We ran DFT-PBEsol on anatase (TiO2) (biaxial ε_∥ = +3%, (001) plane) and found that its theoretical E_g is 1.87 eV. In experiments on unstrained TiO2 (anatase, I41/amd), the band gap is 3.2 eV (bulk value).
We ran PBEsol0 on orthorhombic calcium bromide (CaBr2) (Pnnm) (at the lattice parameters of CaCl2) and found that its theoretical E_g is 6.26 eV.
We ran DFT-PBEsol on CoNiSb6 (C2/m) (+1% biaxial strain in the (001) plane) (remark: doubtful) and found that its D(E) averaged from about 0.4 eV below to about 0.4 eV above E_F is 0.408 states/eV per atom.
We ran PET-OMat-S (machine-learned potential) on rhombohedral intermetallic NiAgAl2 (R3m) and found that its lowest zone-center optical phonon frequency (negative if imaginary) is 78.22 cm-1.
When L12 Pd3Sn (Pm-3m) is calculated with DFT-PBE, the mean atomic volume is 16.5 Å3/atom. Measurements on it find a volume of 15.71 Å³/atom (diffraction).
We ran DFT-PBEsol on Ca2ScPO6 (I4/m) (remark: doubtful) and found that its direction-averaged hole mass m_h (harmonic mean) is 1.706 m_0.
When tetragonal strontium cadmium silicide (SrCdSi3) (I4mm) is calculated with PBE+D3, the formation energy from the elements is -0.08 eV/atom.
We ran PET-OMat-S (machine-learned potential) on orthorhombic titanium cobalt nickel silicide (TiCoNi2Si8) (Cmmm) and found that its Hill shear modulus is 47.65 GPa and its VRH Young's modulus is 127.6 GPa.
When a sheet of CrCl3 (on the lattice of CrBr3) is calculated with MACE-MPA-0 (machine-learned potential) (remark: without LO-TO splitting), the maximum zone-center phonon frequency (no LO-TO splitting) is 319 cm-1.
We ran GW (G₀W₀@PBEsol) on hexagonal SiO2 (P6422) (biaxial ε_∥ = +1.6%, (0001) plane) and found that its theoretical E_g is 8.63 eV. Experimentally, unstrained SiO2 (quartz, P3121) has a band gap of 9.0 eV (approximate).
When orthorhombic ordered NaCl0.5Br0.5 (Amm2) is calculated with AM05, the mean atomic volume is 27.1 Å3/atom.
When In3Al2N5 (Imm2) is calculated with DFT-PBE (remark: doubtful: it includes the strain energy of another functional's geometry), the formation energy from the elements is -0.42 eV/atom.
We ran DFT-PBE on Co2AuCu3Sn6 (P312) (+3.6% uniaxial strain along [11-20]) and found that its D(E) averaged from about 0.4 eV below to about 0.4 eV above E_F is 0.528 states/eV per atom.
When rhombohedral intermetallic Fe3Co2Pd2 (R3m) (-1.2% uniaxial deformation along [0001]) is calculated with DFT (LDA), the mean atomic volume is 11.7 Å3/atom.
When tetragonal intermetallic Fe5Co4Pd (P4/mmm) (biaxial ε_∥ = -1%, (001) plane) is calculated with DFT-PBE, the magnetic moment is 2.11 μ_B/atom.
When W2CO (P-6m2) is calculated with DFT-PBEsol, the formation energy from the elements is -0.41 eV/atom.